DFT results

* GeS (R3m): PBE volume 21.1 Å^3/atom [measured: GeS (Pnma): volume = 20.48 Å³/atom (diffraction)]
* Ca₂PF (R-3m): r2SCAN volume 20.9 Å^3/atom
* EuBe3Al2O7 (P1): r2SCAN volume 9.2 Å^3/atom
* Ti₂TaC₂ (Fddd): r2SCAN volume 12.3 Å^3/atom
* CaFeF₆ (P-1): r²SCAN+U volume 13.8 Å^3/atom
* Y2ThS4 (Cmmm): r2SCAN volume 24.6 Å^3/atom
* AgCaTeF (P4/nmm): vdW-DF-cx volume 20.3 Å^3/atom
* Th₂N₂Te₃ (Immm): r²SCAN+rVV10 volume 25.7 Å^3/atom
* La2CuNiO4 (I4/mmm): PBE volume 13.4 Å^3/atom
* LaCrSe3 (Pnma): r²SCAN+rVV10 volume 22.4 Å^3/atom
* Fe₆Ni₂N (I4/mmm): PBE volume 10.9 Å^3/atom
* Rb₂NbCl₆ (I4/mmm): r2SCAN volume 28.9 Å^3/atom